{"formula": "CsYS2", "sg": "R-3m", "xc": "PBEsol+U", "volume [Å³ per atom]": 28.0}
{"formula": "ordered MgS₀.₅Te₀.₅", "sg": "P3m1", "xc": "DFT-HSE06", "remark": "without LO-TO splitting", "top optical phonon [cm⁻¹]": 368}
{"formula": "Sc3CuIn2", "sg": "P4/mmm", "xc": "PET-OMat-S (machine-learned potential)", "highest zone-centre vibration of the computed cell [cm⁻¹]": 231.5}
{"formula": "IrSn2", "sg": "P42/mnm", "xc": "rSCAN", "remark": "doubtful: it includes the strain energy of another functional's geometry", "energy of formation [eV per atom]": -0.24}
{"formula": "Mg3Zn3GeSe8", "sg": "C2/m", "xc": "DFT-PBEsol", "volume [Å³ per atom]": 20.4}
{"formula": "NaTl₂TaO₄", "sg": "Cm", "xc": "N12", "volume [Å³ per atom]": 19.2}
{"formula": "CaPt₂Sn", "sg": "P4/mmm", "xc": "PET-OMat-S (machine-learned potential)", "energy of formation [eV per atom]": -0.66}
{"formula": "Heusler Rh₂CuSn", "xc": "r2SCAN+rVV10", "density of states within about 0.2 eV of the Fermi level [states/eV per atom]": 0.379, "mean Fermi velocity [10⁵ m/s]": 5.435, "Drude plasma energy (mean over directions) [eV]": 5.133, "resistivity times mean free path, ρλ (mean over directions) [10⁻¹⁶ Ω m²]": 13.32}
{"formula": "AlGaTe₃", "sg": "Cc", "xc": "DFT-HSE06", "lowest optical phonon at the zone centre (negative if imaginary) [cm⁻¹]": 37.25}
{"formula": "SrAlF₆", "sg": "Fm3̄m", "xc": "DFT-r2SCAN", "remark": "without LO-TO splitting", "top optical phonon [cm⁻¹]": 593}
{"formula": "NaGeCl3", "sg": "R3c", "case": "+1.5% biaxial strain in the (0001) plane", "xc": "r2SCAN+D3(BJ)-ATM", "lowest optical phonon at the zone centre (negative if imaginary) [cm⁻¹]": 38.80, "mean electronic relative permittivity": 2.818, "long-wavelength refractive index (mean over directions)": 1.679, "birefringence (extraordinary less ordinary index)": -0.033}
{"formula": "Ga₂AlP₃", "sg": "P3m1", "xc": "DFT-PBEsol", "theoretical band gap [eV]": 1.45}
{"formula": "chalcopyrite ZnGeP₂", "xc": "DFT-PBEsol", "remark": "without LO-TO splitting", "top optical phonon [cm⁻¹]": 386, "experiment": "highest zone-centre phonon = 399 cm⁻¹ (optical phonon spectroscopy)"}
{"formula": "ScIr₂Ga", "sg": "Fm3̄m", "case": "+2% biaxial strain in the (110) plane, other dimensions held", "xc": "DFT-HSE06", "density of states within about 0.2 eV of the Fermi level [states/eV per atom]": 0.074, "energy relative to the unstrained cell [meV/atom]": 17.89, "mean in-plane stress, positive in tension [GPa]": 9.144}
{"formula": "Zn₂Sc₃InO₈", "sg": "R3̄m", "xc": "r2SCAN+D3(BJ)-ATM", "volume [Å³ per atom]": 12.0}
{"formula": "NaAlPH", "sg": "P6₃mc", "case": "at 2.5 GPa", "xc": "DFT (LDA)", "volume [Å³ per atom]": 15.6}